{"formula": "YPtSi", "sg": "P-6m2", "xc": "DFT (r2SCAN)", "volume per atom [Å³/atom]": 20.0}
{"formula": "NH4I7", "sg": "R3m", "case": "no spin", "xc": "DFT (r2SCAN)", "volume per atom [Å³/atom]": 36.3}
{"formula": "ordered K1.5Li0.5PdO3", "sg": "C2/m", "xc": "DFT-PBE", "volume per atom [Å³/atom]": 12.9}
{"formula": "sodium trichloromercurate (NaHgCl3)", "sg": "Pnma", "xc": "r2SCAN+rVV10", "volume per atom [Å³/atom]": 25.2}
{"formula": "CoTe2O5", "sg": "P-42_1m", "xc": "r2SCAN+U", "volume per atom [Å³/atom]": 17.7}
{"formula": "TlIr2Te2Cl3", "sg": "Cmcm", "xc": "r2SCAN+rVV10", "volume per atom [Å³/atom]": 24.7}
{"formula": "K2Fe3CuAs4", "sg": "Ibam", "xc": "r2SCAN+rVV10", "volume per atom [Å³/atom]": 20.9}
{"formula": "Ce3Pt2", "sg": "R-3", "xc": "DFT (r2SCAN)", "volume per atom [Å³/atom]": 26.6}
{"formula": "Li3Ca4C6N3(CN2)", "sg": "Cm", "xc": "DFT (r2SCAN)", "volume per atom [Å³/atom]": 12.9}
{"formula": "FeS4", "sg": "P2_1/c", "xc": "DFT-PBE", "volume per atom [Å³/atom]": 21.7}
{"formula": "tantalum oxytrifluoride (TaOF3)", "sg": "I4/m", "xc": "r2SCAN+rVV10", "volume per atom [Å³/atom]": 13.2}
{"formula": "silver orthovanadate (Ag3VO4)", "sg": "I-42m", "xc": "r2SCAN+rVV10", "volume per atom [Å³/atom]": 14.9, "measured": "Ag3VO4 (C2/c): volume = 14.55 Å³/atom (153 K, diffraction)"}
{"formula": "ordered Gd2Mg0.5Zn0.5", "sg": "P4/mmm", "xc": "DFT-PBE", "volume per atom [Å³/atom]": 28.5}
{"formula": "CuAu-ordered copper aluminum disulfide", "xc": "DFT (r2SCAN)", "volume per atom [Å³/atom]": 18.3, "measured": "CuAlS2 (I-42d): volume = 18.57 Å³/atom (diffraction)"}
{"formula": "potassium metaborate (KBO2)", "sg": "R-3c", "xc": "r2SCAN+rVV10", "volume per atom [Å³/atom]": 13.8, "measured": "volume = 14.37 Å³/atom (diffraction)"}
{"formula": "Sc6Ru2Al", "sg": "Immm", "xc": "DFT (r2SCAN)", "volume per atom [Å³/atom]": 20.7}
{"formula": "LiMg2InS4", "sg": "Pmn21", "xc": "r2SCAN+rVV10", "volume per atom [Å³/atom]": 22.6}
{"formula": "Ti3SnB", "sg": "Pm-3m", "xc": "DFT-PBE", "volume per atom [Å³/atom]": 16.1}
{"formula": "LaIrSe3", "sg": "Pnma", "xc": "DFT (r2SCAN)", "volume per atom [Å³/atom]": 22.5}
{"formula": "szmikite (MnSO4·H2O)", "xc": "r2SCAN+U", "volume per atom [Å³/atom]": 10.7, "measured": "volume = 10.59 Å³/atom (diffraction)"}
{"formula": "orthorhombic bismuth metasilicate", "sg": "Cmc2_1", "xc": "DFT-PBE", "volume per atom [Å³/atom]": 14.6}
{"formula": "Sm3O4I", "sg": "Cmcm", "xc": "DFT-PBE", "volume per atom [Å³/atom]": 19.6}
{"formula": "NaCuHf2Se5", "sg": "Cmcm", "xc": "r2SCAN+rVV10", "volume per atom [Å³/atom]": 23.0, "measured": "volume = 23.10 Å³/atom (diffraction)"}
{"formula": "PbCdF6", "sg": "R-3", "xc": "DFT (r2SCAN)", "volume per atom [Å³/atom]": 15.6}
{"formula": "NdTmS3", "sg": "P21/m", "xc": "r2SCAN+rVV10", "volume per atom [Å³/atom]": 22.4}
{"formula": "NaCuZnTe2", "sg": "P3m1", "xc": "DFT (r2SCAN)", "volume per atom [Å³/atom]": 25.8}
{"formula": "PdSn", "sg": "P2_13", "xc": "DFT (r2SCAN)", "volume per atom [Å³/atom]": 18.7, "measured": "PdSn (Pnma): volume = 18.74 Å³/atom (diffraction)"}
{"formula": "BaGdLuO4", "sg": "Cmcm", "xc": "DFT (r2SCAN)", "volume per atom [Å³/atom]": 16.1}
{"formula": "Sr2MgWO6", "sg": "C2/m", "xc": "DFT (r2SCAN)", "volume per atom [Å³/atom]": 12.4}
{"formula": "LiVBr3", "sg": "R-3c", "xc": "DFT-PBE", "volume per atom [Å³/atom]": 24.6}
{"formula": "KCrCl3", "sg": "Ibam", "xc": "r2SCAN+U", "volume per atom [Å³/atom]": 24.6}
{"formula": "LuNiSn", "sg": "Pnma", "xc": "DFT (r2SCAN)", "volume per atom [Å³/atom]": 19.2}